crystal  symmetry  theory  result  experimental value
tetragonal pentatungsten trisilicide(110) surface  -  r2SCAN  E_surf 2.44 J/m^2  -
LiSiBO4  I-4  r2SCAN  mean atomic volume 9.4 Å³ per atom  volume 9.29 Å³/atom (diffraction)
HfO2: monoclinic HfO2 with 2 N added and 1 O removed, in charge state −2, structure bed711  -  r2SCAN  E_rel (start = 0) -0.06 eV  -
BaCuAu  #194  r2SCAN+rVV10  ΔEf -0.43 eV atom⁻¹  -
ZrTaSe4  P2/m  r2SCAN+rVV10  ΔEf -1.22 eV atom⁻¹  -
TbPtP(11-22) surface  #187  r2SCAN  E_surf 1.29 J/m^2  -
Be/Te co-doped GaSe (Be: 10^17.3 cm⁻³, Te: 10^19.5 cm⁻³, growth temperature: 900 °C, anion share: 0.85)  -  VASP (PBEsol)  log₁₀ of the valence-band hole concentration in cm⁻³ 15.88; log₁₀(compensating charge density/cm⁻³) 17.26; base-10 logarithm of the equilibrium solubility in cm⁻³ 18.38; dopant chemical potential relative to saturation -0.265 eV  -
Li4SiS4 (lithium orthothiosilicate)  #62  r2SCAN+rVV10  ΔEf -1.34 eV atom⁻¹  -